Simulation summary

Calculations on SnC in P63mc with PET-OMat-S (machine-learned potential) yield a volume per atom of 16.4 Å^3/atom.
With optB86b-vdW, we obtain for NbZrC₂ in R3̄m, no. 166 a volume per atom of 12.1 Å^3/atom.
Calculations on B2 AlNi (under uniaxial strain of -1% in the [111] direction) with PW91 yield a volume per atom of 12.0 Å^3/atom. In the lab, unstrained AlNi (Pm-3m) shows a volume of 11.96 Å³/atom (diffraction).
Calculations on BiTiBaLiO₆ in F4̄3m, no. 216 (at 12 gigapascals) with DFT-PBE yield a volume per atom of 12.6 Å^3/atom.
With rev-vdW-DF2, we obtain for MoWSe₂Te₂ in Cm, no. 8 (under uniaxial strain of -2.4% in the [010] direction) a volume per atom of 22.7 Å^3/atom.
Calculations on Al₃In₅P₈ in R3m, no. 160 (R3m ordering, 12% unlike pairs) with SevenNet-0 (machine-learned potential) yield a volume per atom of 24.1 Å^3/atom.
Calculations on RuMoSi in F4̄3m, no. 216 with MACE-MPA-0 (machine-learned potential) yield a volume per atom of 16.6 Å^3/atom.
With PBE+D3(BJ), we obtain for W₄S₇Se in Pm, no. 6 (under uniaxial strain of -0.5% in the [010] direction) a volume per atom of 17.6 Å^3/atom.
Calculations on Zr₂CaPbO₆ in P4/mmm, no. 123 with LAK yield a volume per atom of 14.5 Å^3/atom.
With DFT-PBEsol, we obtain for GaIn₃N₄ in Pc, no. 7 a volume per atom of 14.3 Å^3/atom.
Calculations on PbZnCu₂S₄ in I4̄, no. 82 with DFT (LDA) yield a volume per atom of 19.6 Å^3/atom.
Calculations on Al₂GaIn₃P₆ in P3m1, no. 156 with GFN1-xTB (tight binding) yield a volume per atom of 24.0 Å^3/atom.
Calculations on GaScO₃ in C2/m, no. 12 with SevenNet-l3i5 (machine-learned potential) yield a volume per atom of 12.2 Å^3/atom.
Calculations on Ga₆NbTa in P4/mmm, no. 123 (-1.5% (001) biaxial strain) with PET-OMat-S (machine-learned potential) yield a volume per atom of 15.7 Å^3/atom.
With DFT-PBE, we obtain for macedonite (TiPbO₃) (+2% (110) biaxial strain) (remark: doubtful: it relaxed to a cell whose proportions differ from the given one's by over 8%) a volume per atom of 14.5 Å^3/atom. As measured, unstrained TiPbO3 (P4mm) has a volume of 12.62 Å³/atom (298 K, diffraction).
Calculations on Al₈CuAg₃ in C222, no. 21 (+0.8% (001) biaxial strain) with DFT-PBE yield a volume per atom of 17.3 Å^3/atom.
Calculations on NbTaY₃La₃O₁₄ in P1, no. 1 (-0.8% (001) biaxial strain) with DFT-PBEsol yield a volume per atom of 13.6 Å^3/atom.
With PET-MAD-S 1.6 (machine-learned potential), we obtain for MoNbTaSi₆ in P2, no. 3 a volume per atom of 14.0 Å^3/atom.
With DFT (r2SCAN), we obtain for AlGaInP₃ in P3m1, no. 156 a volume per atom of 22.2 Å^3/atom.
With PET-OMat-S (machine-learned potential), we obtain for TaSiC₂ in P3m1, no. 156 (under uniaxial strain of -1.5% in the [112̄0] direction) a volume per atom of 12.3 Å^3/atom.
With DFT-PBE, we obtain for HgSbSe₂ in P3m1, no. 156 a volume per atom of 35.2 Å^3/atom.
Calculations on NiCoCu in I4mm, no. 107 with DFT-PBEsol yield a volume per atom of 10.7 Å^3/atom.
With PET-OMAD-S+D3(BJ) (machine-learned potential), we obtain for HgSr₂B₂O₆ in R3̄m, no. 166 (-1% (0001) biaxial strain) a volume per atom of 12.5 Å^3/atom.
Calculations on In₃Ni₂ in P3̄m1, no. 164 with DFT-PBEsol yield a volume per atom of 17.2 Å^3/atom. In experiments on it, the volume is 17.65 Å³/atom (diffraction).